compound & symmetry & case & functional & remark & result & experiment \\
\hline
Pd8Zn & I4/mmm & - & GGA-PBEsol & - & DOS within ~0.2 eV of E_F 1.238 states/eV per atom; Voigt–Reuss–Hill shear modulus 60.74 GPa; VRH Young's modulus 165.2 GPa; elastic stiffness coefficient c11 300.0 GPa; elastic stiffness coefficient c12 117.3 GPa; elastic stiffness coefficient c13 173.8 GPa & - \\
zinc-blende mercury selenide & - & (110) in-plane biaxial strain of +2% & TPSSh & - & average volume per atom 30.9 A^3/atom & unstrained HgSe (F-43m): volume = 28.15 Å³/atom (diffraction) \\
Ni8Sn & I4/mmm & +3% biaxial strain in the (001) plane, other dimensions held & HSE03 & doubtful: it relaxed to a cell whose proportions differ from the given one's by over 8% & calculated VBM–CBM gap 0.00 eV & - \\
kagome-staircase nickel orthovanadate & - & - & MACE-MPA-0 (machine-learned potential) & - & average volume per atom 11.2 A^3/atom & volume = 10.70 Å³/atom (299 K, diffraction) \\
Pt2Al3 & I4/mmm & - & DFT-LDA & - & DOS within ~0.2 eV of E_F 0.254 states/eV per atom & - \\
epsilon-InSe & P-6m2 & +1% uniaxial strain along [11-20] & HSE06+D3 & - & calculated VBM–CBM gap 1.14 eV & unstrained InSe (P-6m2): band gap = 1.31 eV (4 K, near-band-edge photoluminescence peak) \\
In3GaAl2P2As4 & P1 & - & r²SCAN & doubtful & mean high-frequency relative permittivity 9.867; long-wavelength index of refraction (isotropic average) 3.141 & - \\
RbZnP & P63/mmc & - & GGA-PBEsol & - & θ_D from the mean sound velocity 295.7 K & - \\
BaCdOSe & P63mc & (0001) in-plane biaxial strain of +0.75% & r²SCAN+D4 & - & calculated E_g^dir 2.110 eV & - \\
RbCsPtF6 & P312 & - & SevenNet-0 (machine-learned potential) & without LO-TO splitting & highest phonon wavenumber at q = 0 (without LO–TO splitting) 551 cm⁻¹ & - \\
AgAlSiS4 & I-4 & - & r²SCAN+D4 & - & formation energy from the elements -0.90 eV/atom & - \\
Si3Ge2Sn & I-4m2 & -3.6% axial strain along [001] at fixed cross-section & r²SCAN & - & lowest optical-branch frequency at the BZ center (negative for an imaginary mode) 62.56 cm⁻¹ & - \\
ZnAl2Se3S & Cm & - & r²SCAN & - & ε_s 8.3 & - \\
Ge4Sn & C2/m & - & r²SCAN & without LO-TO splitting & highest phonon wavenumber at q = 0 (without LO–TO splitting) 281 cm⁻¹ & - \\
Ni5BiTe2 & I4/mmm & - & r²SCAN+rVV10 & - & DOS within ~0.2 eV of E_F 0.678 states/eV per atom & - \\
Zr2TiAu & P4/mmm & +1.6% biaxial strain in the (100) plane & r²SCAN & - & DOS within ~0.2 eV of E_F 0.850 states/eV per atom; strain energy 5.610 meV per atom; mean biaxial stress (tension positive) 2.919 GPa & - \\
MoRuNiAl & F-43m & cell parameters taken from TiRuNiAl & r²SCAN+rVV10 & - & magnetic moment 0.32 μB/atom & - \\
ScTlSnBr6 & P312 & -0.75% uniaxial strain parallel to [1-100] & r²SCAN & - & average volume per atom 36.3 A^3/atom & - \\
RbClF2 & R-3m & - & DFT-LDA & - & mean high-frequency relative permittivity 2.079; long-wavelength index of refraction (isotropic average) 1.442; optical anisotropy Δn (n_e − n_o) 0.231 & - \\
Nb4W & I4/m & (001) biaxial strain, ε_∥ = +1.5%, ε_⊥ = 0 & r²SCAN & without LO-TO splitting & highest phonon wavenumber at q = 0 (without LO–TO splitting) 208 cm⁻¹ & - \\
BaSrSe2O8 & P-3m1 & - & r²SCAN & - & formation energy from the elements -1.80 eV/atom & - \\
wurtzite-derived beryllium silicon nitride & - & - & HSE & - & calculated VBM–CBM gap 6.51 eV & - \\
MgLa2TiO6 & C2/m & +2.4% uniaxial strain along [001] & DFT-LDA & - & calculated VBM–CBM gap 3.01 eV & - \\
Ga3BP4 & R3m & - & WC & - & m_h* (harmonic average over directions) 0.233 m₀ & - \\